{"formula": "YTiN", "sg": "P4/nmm", "xc": "HSE", "average volume per atom [Å^3/atom]": 15.9}
{"formula": "PdAuZn10", "sg": "C2/m", "xc": "HSE", "remark": "without LO-TO splitting", "highest Γ-point phonon frequency [cm-1]": 197}
{"formula": "MgCd2Zn4O7", "sg": "Cm", "case": "-1% biaxial strain in the (001) plane", "xc": "HSE", "ε_⊥ (normal to the (001) plane) [%]": 1.137}
{"formula": "Hf3Co3Ni3In2Ga", "sg": "Imm2", "xc": "PBEsol+DMFT", "largest long-lived d-shell local moment in the paramagnetic state [μB]": 0.592, "largest unscreened (instantaneous) d-shell local moment [μB]": 1.487, "quasiparticle mass enhancement 1/Z": 1.783}
{"formula": "NaLi3Sn2O6", "sg": "P1", "xc": "GGA-PBEsol", "average volume per atom [Å^3/atom]": 12.6}
{"formula": "Zr3Ga", "sg": "Pm-3m", "xc": "MS2", "average volume per atom [Å^3/atom]": 20.3}
{"formula": "calcite-type CdCO3", "case": "pressure: 1.5 GPa", "xc": "r²SCAN", "computed min. direct gap [eV]": 4.409}
{"formula": "K6Cu2IBr3", "sg": "C2", "xc": "PET-MAD-S 1.6 (machine-learned potential)", "average volume per atom [Å^3/atom]": 38.2}
{"formula": "zircon-type LuPO4", "sg": "I41/amd", "xc": "r²SCAN", "lowest zone-center optical phonon frequency (negative if imaginary) [cm-1]": 119.8, "isotropic average of the lattice thermal conductivity tensor at 300 K [W/(m·K)]": 15.53, "lattice thermal conductivity κ_⊥ (normal to c) at 300 K [W/(m·K)]": 14.19, "c-axis κ_lat at 300 K [W/(m·K)]": 18.21, "mean κ_lat of the monoisotopic crystal at T = 300 K [W/(m·K)]": 15.55, "experiment": "thermal conductivity 11.97 W/(m K) (polycrystal, 98% dense, 293 K, from thermal diffusivity and specific heat)"}
{"formula": "SiHF3", "sg": "Cmc21", "case": "pressure: 6 GPa", "xc": "rVV10", "remark": "without LO-TO splitting", "highest Γ-point phonon frequency [cm-1]": 2394}
{"formula": "ScSO", "sg": "Cmce", "xc": "GGA-PBEsol", "hole effective mass (harmonic mean over directions) [m_0]": 0.451, "Hill shear modulus [GPa]": 54.96, "Hill-averaged Young's modulus [GPa]": 143.9, "Poisson's ratio (Hill)": 0.309, "speed of sound (longitudinal, polycrystalline) [km/s]": 7.280}
{"formula": "MgNi2Al", "sg": "Fm-3m", "xc": "LDA", "average volume per atom [Å^3/atom]": 12.1}